## L12 Ni3Mn (Pm-3m)
AM05 results
second-order elastic constant C44: 151.3 GPa
maximum local spin moment: 3.026 μB
Poisson's ratio (Voigt–Reuss–Hill average): 0.273
polycrystalline P-wave velocity: 6.209 km/s
polycrystalline transverse sound velocity: 3.470 km/s
ΘD (elastic): 521.5 K
experimental value: ordered moment 3.18 μB (powder, for Mn, ordered, W = 0.905, neutron diffraction)

## TiNiSi2 (P4/mmm)
MACE-MPA-0 (machine-learned potential) results
second-order elastic constant C44: 69.78 GPa
Poisson's ratio (Voigt–Reuss–Hill average): 0.344

## α-quartz O2Si (P3221)
rigid-ion Morse (force field) results
second-order elastic constant C44: 49.41 GPa
Poisson's ratio (Voigt–Reuss–Hill average): 0.105
polycrystalline P-wave velocity: 5.932 km/s
polycrystalline transverse sound velocity: 3.939 km/s
ΘD (elastic): 550.2 K
experimental value: C44 57.1 GPa (α-quartz, single crystal), Poisson's ratio 0.077 (quartz), longitudinal speed of sound 6.02 km/s (Voigt-Reuss-Hill average of measured elastic constants), transverse speed of sound 4.09 km/s (295 K, Voigt-Reuss-Hill average of measured elastic constants), Debye temperature 572 K (alpha-quartz, single crystal, 298 K, from elastic constants)

## Si2TiW (P-6m2)
MACE-MPA-0 (machine-learned potential) results
second-order elastic constant C44: 97.76 GPa
Poisson's ratio (Voigt–Reuss–Hill average): 0.372
polycrystalline P-wave velocity: 4.794 km/s
polycrystalline transverse sound velocity: 2.165 km/s
ΘD (elastic): 297.0 K

## IMgN3Zr2 (P4/mmm)
PET-OMAD-S (machine-learned potential) results
second-order elastic constant C44: 26.93 GPa
Poisson's ratio (Voigt–Reuss–Hill average): 0.271
polycrystalline P-wave velocity: 5.657 km/s
polycrystalline transverse sound velocity: 3.172 km/s
ΘD (elastic): 425.2 K

## B2 BrK
r2SCAN meta-GGA results
second-order elastic constant C44: 6.20 GPa
Poisson's ratio (Voigt–Reuss–Hill average): 0.273
polycrystalline P-wave velocity: 3.215 km/s
polycrystalline transverse sound velocity: 1.796 km/s
ΘD (elastic): 188.7 K
experimental value: BrK (Fm-3m): Poisson's ratio 0.282 (isotropic average of measured elastic constants), Debye temperature 173 K (0 K); BrK (NaCl structure, Fm-3m): transverse speed of sound 1.685 km/s (polycrystal, derived from elastic constants and density, VRH average); BrK (rock salt, Fm-3m): longitudinal speed of sound 3.051 km/s (single crystal, 300 K, Hill average of single-crystal constants, ultrasonic pulse)

## CdCl2-type Br2Cd
SevenNet-0+D3(BJ) (machine-learned potential) results
second-order elastic constant C44: 4.79 GPa
Poisson's ratio (Voigt–Reuss–Hill average): 0.308

## AsGaIn2P2 (P3m1)
GFN1-xTB (tight binding) results
second-order elastic constant C44: 16.17 GPa
Poisson's ratio (Voigt–Reuss–Hill average): 0.344
calculated Vickers hardness (empirical relation): 3.376 GPa
polycrystalline P-wave velocity: 4.434 km/s
polycrystalline transverse sound velocity: 2.162 km/s
ΘD (elastic): 246.5 K

## Co3Ge2SiTi3 (P-62m)
MACE-MPA-0 (machine-learned potential) results
second-order elastic constant C44: 109.3 GPa
Poisson's ratio (Voigt–Reuss–Hill average): 0.327
polycrystalline P-wave velocity: 6.401 km/s
polycrystalline transverse sound velocity: 3.245 km/s
ΘD (elastic): 454.9 K

## Cu2O6TiW (R3)
PET-OMAD-S (machine-learned potential) results
remark: doubtful
second-order elastic constant C44: 71.42 GPa
Poisson's ratio (Voigt–Reuss–Hill average): 0.368
polycrystalline P-wave velocity: 6.439 km/s
polycrystalline transverse sound velocity: 2.941 km/s
ΘD (elastic): 453.8 K

## B11 AgZr (P4/nmm)
EAM (force field) results
remark: doubtful: it relaxed to a cell whose proportions differ from the given one's by over 8%
second-order elastic constant C44: 62.65 GPa
Poisson's ratio (Voigt–Reuss–Hill average): 0.395
polycrystalline P-wave velocity: 4.198 km/s
polycrystalline transverse sound velocity: 1.751 km/s
ΘD (elastic): 216.0 K

## FeNi2Pt (R-3m)
EAM (force field) results
second-order elastic constant C44: 50.02 GPa
Poisson's ratio (Voigt–Reuss–Hill average): 0.355
polycrystalline P-wave velocity: 4.251 km/s
polycrystalline transverse sound velocity: 2.013 km/s
ΘD (elastic): 294.9 K